Computed values

FeSnF4 in Cmmm by r²SCAN -> largest spin moment on one atom 3.718 μB
SrZrO3 in Pm-3m, No. 221, lattice fixed to that of SrTiO3 by revPBE -> mean electron effective mass 0.44 electron masses
CaMg2Sb2 in P-3m1, No. 164, +0.75% biaxial strain parallel to (0001) by GGA-PBEsol -> lowest optical phonon at the zone centre (negative if imaginary) 76.69 cm⁻¹
CaPd2Ge2 in I4/mmm, No. 139, +3% (001) biaxial strain, out-of-plane dimension fixed by r²SCAN -> mean distance to the nearest neighbour 2.704 Å, shortest distance from Ge to its first shell of neighbours 2.536 Å, longest distance from Ge to its first shell of neighbours 2.606 Å
ordered Ga0.5Al0.5P in P3m1, No. 156, +1.6% uniaxial deformation along [0001] by revPBE -> volume 21.7 Å³ per atom
Y6ScInN8 in C2/m, -1.2% uniaxial strain along [001] by LDA -> longest distance from N to its first shell of neighbours 2.413 Å, mean transverse strain 0.286 %
InGaAlSb3 in P3m1, No. 156 by GGA-PBEsol -> formation energy -0.09 eV per atom
Cs2PbSiO4 in P-3m1 by r²SCAN -> density of states within about 0.2 eV of the Fermi level 0.499 states/eV per atom
ordered AlSe0.625S0.375 in Pm, No. 6 by HSE06@PBE -> theoretical smallest direct gap 1.892 eV
SiO2 in I4/mmm, No. 139 by BKS (force field) -> volume 17.5 Å³ per atom [experiment: SiO2 (P3121): volume 12.62 Å³/atom (diffraction)]
PdCo2RuGe2 in P-6m2, No. 187, under 20 GPa pressure by GGA-PBEsol -> net magnetic moment 0.00 μB per atom
Mg5Zn2O7 in C2/m, No. 12, +1.5% biaxial strain parallel to (100) by MACE-MPA-0+D3(BJ) (machine-learned potential) -> energy relative to the unstrained cell 4.436 meV/atom, mean in-plane stress, positive in tension 4.872 GPa
B2 TaRu in Pm-3m by GGA-PBEsol -> density of states within about 0.2 eV of the Fermi level 1.496 states/eV per atom, mean Fermi velocity 3.475 10⁵ m/s
ordered Sc0.75In0.25N in P-43m, No. 215 by PBE0 -> theoretical band gap 3.98 eV
ordered CdS0.5Se0.5 in P63mc, No. 186, lattice fixed to that of Hg2SSe by GGA-PBE -> theoretical band gap 0.53 eV
WSiC2 in Pmn21, No. 31, +1.5% biaxial strain parallel to (010) by GGA-PBEsol -> theoretical band gap 0.00 eV
Sr3ReH7 in P63/mmc, No. 194, +3% uniaxial deformation along [0001] by GLLB-SC -> mean electron effective mass 0.97 electron masses
Ba2TiSnO6 in P4/mmm, No. 123, -2.25% biaxial strain parallel to (001) by HSE -> theoretical band gap 4.46 eV
rutile TiO2 in P42/mnm, No. 136 by PET-OMAD-S (machine-learned potential) -> volume 10.3 Å³ per atom [experiment: volume 10.40 Å³/atom (diffraction)]
ZnSe, -1% biaxial strain parallel to (001) by GGA-PBEsol -> theoretical smallest direct gap 1.235 eV [experiment: unstrained ZnSe (sphalerite, F-43m): band gap 2.58 eV (at Γ)]
Cu3VO4 in I-42m, No. 121, under 4 GPa pressure by AM05 -> volume 11.1 Å³ per atom
rock-salt YSb in Fm-3m by GGA-PBEsol -> density of states within about 0.2 eV of the Fermi level 0.149 states/eV per atom, shear modulus (Hill average) 36.67 GPa, Young's modulus (Hill average) 92.69 GPa, elastic constant C11 162.2 GPa, elastic constant C12 17.01 GPa, elastic constant C44 22.34 GPa
AlB2P3 in P3m1, No. 156 by rVV10 (remark: doubtful: the average over energy may be far from the value at the Fermi level itself, and can even change the other way) -> density of states within about 0.4 eV of the Fermi level 0.212 states/eV per atom
ordered CuS0.5Se0.5 in P3m1, No. 156, -1% uniaxial deformation along [11-20] by LDA -> density of states within about 0.4 eV of the Fermi level 0.328 states/eV per atom